{"compound": "SrCuBr4", "space_group": "I4/mcm", "method": "DFT-PBEsol", "calculated band gap Eg [eV]": 0.00}
{"compound": "AgBeAs", "space_group": "P63/mmc", "method": "r2SCAN0", "calculated band gap Eg [eV]": 1.38}
{"compound": "Ba2SrAl2As4", "space_group": "C2/m", "method": "HSE03", "calculated band gap Eg [eV]": 0.65}
{"compound": "ordered In0.5Al0.5P", "space_group": "R3m", "system": "(11-20) in-plane biaxial strain of +1%", "method": "evGW0@r2SCAN", "calculated band gap Eg [eV]": 1.98, "experiment": "In0.5Al0.5P (zincblende random alloy, F-43m): smallest direct gap = 2.6 eV (film, low-temperature optical absorption)"}
{"compound": "AgCu2Al4", "space_group": "Cmmm", "method": "DFT-HSE06", "calculated band gap Eg [eV]": 0.00}
{"compound": "AgIn4AlSe8", "space_group": "P-42m", "method": "optB88-vdW", "calculated band gap Eg [eV]": 0.26}
{"compound": "Cu2InGaSe2Te2", "space_group": "C2", "system": "(001) in-plane biaxial strain of -1.5%", "method": "DFT-PBEsol", "calculated band gap Eg [eV]": 0.00}
{"compound": "NaRbTe", "space_group": "P-62m", "method": "DD-RSH-CAM", "calculated band gap Eg [eV]": 2.16}